{"formula": "cubic K2LiGaF6", "sg": "#225", "xc": "r2SCAN", "bulk modulus [GPa]": 56}
{"formula": "orthorhombic K2Te3 (dipotassium tritelluride)", "sg": "#62", "case": "temperature: 600, bands: hse06, carriers: electrons, doping: 19", "xc": "strained cells' stresses (r²SCAN+rVV10)", "longitudinal modulus, as AMSET was given it [GPa]": 31}
{"formula": "orthorhombic MnFeP2", "sg": "#26", "xc": "r²SCAN+DMFT at 600 K with a fixed double counting, paramagnetic, with an assumed rate for phonons", "resistivity at 600 K by DMFT [μΩ cm]": 170}
{"formula": "BaPd3Sb", "sg": "Imma", "xc": "r2SCAN", "calculated band gap [eV]": 0.00}
{"formula": "orthorhombic CoAl6(111) surface", "sg": "#63", "case": "nonmagnetic calculation", "xc": "PBEsol", "work function [eV]": 4.15}
{"formula": "monoclinic ScP3O9 (scandium metaphosphate)", "sg": "#9", "xc": "r2SCAN", "largest coupling of a longitudinal thickness vibration [%]": 0.1, "largest longitudinal piezoelectric strain coefficient [pC/N]": 0.5, "largest longitudinal piezoelectric stress coefficient [C/m²]": 0.05, "largest transverse coefficient e31,f of a clamped film [C/m²]": 0.06, "largest longitudinal piezoelectric voltage coefficient [mV m/N]": 9.6, "largest harvesting figure e31,f²/ε [GPa]": 0.1}
{"formula": "orthorhombic LaCuGa2(111) surface", "sg": "#65", "xc": "r2SCAN", "work function [eV]": 3.59}
{"formula": "cubic Cu7Ag(110) surface", "sg": "#225", "xc": "r2SCAN", "work function [eV]": 4.48}
{"formula": "monoclinic RbHfF5", "sg": "#14", "xc": "the Bethe-Salpeter equation (on r²SCAN's bands)", "binding energy of the lowest singlet exciton by the Bethe-Salpeter equation [eV]": 2.745, "height of the lowest singlet exciton above the lowest triplet [meV]": 111.4, "separation of the lowest singlet from the first that isn't dark [meV]": 357}
{"formula": "cubic Ti4Co7Si6", "sg": "#229", "xc": "r2SCAN", "volume [Å³/atom]": 12.1}
{"formula": "α-zinc diphosphide", "experiment": "band gap = 2.21 eV (optical spectra)", "xc": "HSE06", "calculated band gap [eV]": 2.13}
{"formula": "orthorhombic Ba3Ir", "sg": "#62", "xc": "r2SCAN", "density [g/cm³]": 5.99, "energy above competing phases [meV/atom]": 88, "cohesive energy [eV/atom]": 3.44, "states at Fermi level [per eV per atom]": 0.80}